Calculated properties

At the PBE level, the (11-20) face of CoFe (P-6m2) (4.8 Å film) (remark: doubtful) shows a density of states within about 0.2 eV of the Fermi energy of 2.691 states/eV per atom.
According to r2SCAN, As_C (site 3 of 10) in TiSiC₂ (Cm) (1 in 20) has a substitution energy E_sub of 2.51 eV.
According to LDA, a sheet of BiSb3Te6 has a CBM depth below vacuum of 4.58 eV.
According to PBE, a neutral In-on-As antisite (site 1 of 2) in In3PAsSb (Pm) (24-atom cell, from the pure elements) (remark: doubtful) has a formation energy of 1.46 eV.
At the LDA level, the (11-20) surface of GeSi3 (P3m1) (7.7 Å film, hydrogen-capped) (remark: doubtful: it includes the strain energy of another functional's geometry) shows a γ (relative to bulk and molecular H₂) of 0.080 J/m².
According to B3LYP, the (10-10) surface of In3Al3P3Sb2As (P31m) (12.6 Å film) has a calculated band gap E_g of 1.66 eV.
As measured, bulk ZnAs (Pbca) has a band gap of 0.9 eV (diffuse reflectance). According to PBE, the (010) face of orthorhombic ZnAs (7.3 Å film) has a calculated band gap E_g of 1.06 eV.
At the r²SCAN+D3(BJ) level, the (100) surface of α-MgH2 (P42/mnm) (6.8 Å film) (remark: doubtful: it includes the strain energy of another functional's geometry) shows an E_surf of 0.78 J/m².